Calculated properties

Measurements on Nb (Im-3m) find a volume of 17.98 Å³/atom (diffraction). Nb in Im-3m was studied in r²SCAN, where its average volume per atom equals 18.0 Å^3/atom.
When SiO2 (P3221) is measured, the volume is 12.56 Å³/atom (diffraction). Within Vashishta (force field), β-cristobalite SiO2 in #122 is found to have an average volume per atom of 14.5 Å^3/atom.
Within PBEsol+D3(BJ), NaTlO2 in #166 (under biaxial strain of -2% in the (0001) plane) is found to have an average volume per atom of 12.9 Å^3/atom.
BaMgS2 in P4/mmm was studied in GGA-PBEsol, where its average volume per atom equals 26.0 Å^3/atom.
When unstrained KZnSb (P63/mmc) is measured, the volume is 31.24 Å³/atom (diffraction). Within PET-MAD-S 1.6 (machine-learned potential), KZnSb in #187 (under biaxial strain of +3% in the (0001) plane) is found to have an average volume per atom of 32.9 Å^3/atom.
In the lab, CsCdCl3 (Pm-3m) at ambient pressure shows a volume of 28.12 Å³/atom (diffraction). Within r²SCAN, cubic perovskite CsCdCl3 (at 1 GPa) is found to have an average volume per atom of 28.4 Å^3/atom.
In experiments on Ir (Fm-3m) at ambient pressure, the volume is 14.15 Å³/atom (diffraction). Within GFN1-xTB (tight binding), Ir (at 12 GPa) is found to have an average volume per atom of 14.5 Å^3/atom.
Experiment gives AgInSe2 (I-42d) a volume of 27.27 Å³/atom (diffraction). Within GGA-PBE, AgInSe2 in #166 is found to have an average volume per atom of 23.0 Å^3/atom.
Al2PAs in R-3m was studied in GFN1-xTB (tight binding), where its average volume per atom equals 16.8 Å^3/atom.
When CsSbF6 (R-3) is measured, the volume is 18.62 Å³/atom (diffraction). Within PW91, CsSbF6 in R-3 is found to have an average volume per atom of 19.1 Å^3/atom.
CuBaAs in #187 was studied in GGA-PBEsol, where its average volume per atom equals 24.1 Å^3/atom.
Cu2Al3 in P-3m1 was studied in LDA, where its average volume per atom equals 14.0 Å^3/atom.
As measured, NaF (Fm-3m) has a volume of 12.44 Å³/atom (303 K, diffraction). rock-salt NaF in Fm-3m was studied in LDA, where its average volume per atom equals 11.6 Å^3/atom.
Within r²SCAN, LuPO3 in R-3c is found to have an average volume per atom of 12.9 Å^3/atom.
Within GGA-PBEsol, LaCu2Si2 in #139 is found to have an average volume per atom of 16.6 Å^3/atom.
As measured, BP (F-43m) has a volume of 11.77 Å³/atom (diffraction). zinc-blende BP in #216 was studied in PET-OMat-S (machine-learned potential), where its average volume per atom equals 11.7 Å^3/atom.
In the lab, unstrained CaS (Fm-3m) shows a volume of 23.03 Å³/atom (diffraction). Within GGA-PBEsol, rock-salt CaS in Fm-3m (+2.4% uniaxial strain along [001]) is found to have an average volume per atom of 22.7 Å^3/atom.
Experimentally, BN (F-43m) has a volume of 5.91 Å³/atom (diffraction). cubic BN was studied in TPSS, where its average volume per atom equals 6.0 Å^3/atom.
Measurements on ScAs (Fm-3m) at ambient pressure find a volume of 20.39 Å³/atom (diffraction). NaCl-type ScAs (at 8 GPa) was studied in GGA-PBEsol, where its average volume per atom equals 18.4 Å^3/atom.
Experiment gives NaNCO (R3m) a volume of 13.93 Å³/atom (diffraction). Within r²SCAN, NaNCO in R3m is found to have an average volume per atom of 13.8 Å^3/atom.
Within optB88-vdW, GaAlN2 in #156 (under biaxial strain of +1.2% in the (0001) plane) is found to have an average volume per atom of 11.5 Å^3/atom.
Within GGA-PBEsol, TaTiW2 in P4/mmm is found to have an average volume per atom of 16.1 Å^3/atom.
In experiments on SrF2 (Fm-3m) at ambient pressure, the volume is 15.54 Å³/atom (diffraction). cubic SrF2 in Fm-3m (at 12 GPa) was studied in GGA-PBE, where its average volume per atom equals 14.7 Å^3/atom.
Measurements on Li (Im-3m) at ambient pressure find a volume of 21.61 Å³/atom (293 K, diffraction). bcc Li (at 2 GPa) was studied in GGA-PBEsol, where its average volume per atom equals 17.8 Å^3/atom.